{"compound": "CuSc₆P₂", "space_group": "P6̄2m", "method": "r2SCAN meta-GGA", "density [g/cm³]": 3.795, "mean distance to the nearest neighbour [Å]": 2.753, "lattice constant a [Å]": 7.216, "lattice constant c [Å]": 3.835, "mean distance from the Cu site to its 9 nearest neighbours [Å]": 2.763}
{"compound": "Y₂InSc₃N₆", "space_group": "P3m1", "method": "r2SCAN meta-GGA", "density [g/cm³]": 5.592, "mean distance to the nearest neighbour [Å]": 2.315, "lattice constant a [Å]": 3.306, "lattice constant c [Å]": 16.05, "mean distance from the Y site to its 6 nearest neighbours [Å]": 2.385}
{"compound": "HgRu₃SiGe", "space_group": "I4/mmm", "method": "DFT (PBEsol)", "density [g/cm³]": 11.87, "mean distance to the nearest neighbour [Å]": 2.555, "lattice constant a [Å]": 4.187, "lattice constant c [Å]": 19.30, "mean distance from the Hg site to its 14 nearest neighbours [Å]": 2.966}
{"compound": "AuAgY₂Ba₂Se₂Te₄", "space_group": "Amm2", "method": "r2SCAN meta-GGA", "density [g/cm³]": 6.478, "mean distance to the nearest neighbour [Å]": 2.856, "lattice constant a [Å]": 11.01, "lattice constant b [Å]": 4.454, "lattice constant c [Å]": 14.90, "mean distance from the Ba site to its 2 nearest neighbours [Å]": 3.318}
{"compound": "AuSb₂", "space_group": "Pnnm", "method": "r2SCAN meta-GGA", "density [g/cm³]": 9.187, "mean distance to the nearest neighbour [Å]": 2.777, "lattice constant a [Å]": 5.452, "lattice constant b [Å]": 6.763, "lattice constant c [Å]": 4.319, "mean distance from the Au site to its 6 nearest neighbours [Å]": 2.793, "measured": "AuSb2 (aurostibite, Pa-3): density = 9.91 g/cm³ (calculated from lattice constant, X-ray)"}
{"compound": "ZnCaSi", "space_group": "C2/m", "method": "r2SCAN meta-GGA", "density [g/cm³]": 3.768, "mean distance to the nearest neighbour [Å]": 2.667, "lattice constant a [Å]": 10.34, "lattice constant b [Å]": 4.345, "lattice constant c [Å]": 7.231, "β of the conventional cell [°]": 133.6}
{"compound": "YGa₃N₄", "space_group": "R3m", "method": "r2SCAN meta-GGA", "density [g/cm³]": 5.683, "mean distance to the nearest neighbour [Å]": 1.979, "lattice constant a [Å]": 3.299, "lattice constant c [Å]": 32.94, "mean distance from the Y site to its 4 nearest neighbours [Å]": 2.185}
{"compound": "AlCoVLi", "space_group": "F4̄3m", "system": "+1.2% biaxial strain in the (001) plane", "method": "HSE06 hybrid DFT", "density [g/cm³]": 5.109, "mean distance to the nearest neighbour [Å]": 2.476, "shortest distance from Co to its first shell of neighbours [Å]": 2.476, "longest distance from Co to its first shell of neighbours [Å]": 2.476, "strain normal to the (001) plane [%]": -0.830}
{"compound": "hexagonal-diamond Ge", "space_group": "P6₃/mmc", "method": "r2SCAN meta-GGA", "density [g/cm³]": 5.285, "mean distance to the nearest neighbour [Å]": 2.452, "lattice constant a [Å]": 3.996, "lattice constant c [Å]": 6.600, "mean distance from the Ge site to its 4 nearest neighbours [Å]": 2.456, "measured": "Ge (P63/mmc): a = 3.986, c = 6.577 Å (nanostructure, synchrotron X-ray diffraction); Ge (diamond, Fd-3m): density = 5.36 g/cm³ (293 K)"}
{"compound": "CuSiP₂", "space_group": "P4̄m2", "method": "r2SCAN meta-GGA", "density [g/cm³]": 3.627, "mean distance to the nearest neighbour [Å]": 2.257, "lattice constant a [Å]": 3.533, "lattice constant c [Å]": 5.634, "mean distance from the Cu site to its 4 nearest neighbours [Å]": 2.264}
{"compound": "Zn₂PS₄", "space_group": "I4̄2m", "method": "r2SCAN meta-GGA", "density [g/cm³]": 3.352, "mean distance to the nearest neighbour [Å]": 2.243, "lattice constant c [Å]": 9.801}
{"compound": "IrNbTi₂", "space_group": "P4₂/mmc", "method": "r2SCAN meta-GGA", "density [g/cm³]": 9.824, "mean distance to the nearest neighbour [Å]": 2.596, "lattice constant a [Å]": 5.059, "lattice constant c [Å]": 5.031, "mean distance from the Ti site to its 14 nearest neighbours [Å]": 2.933}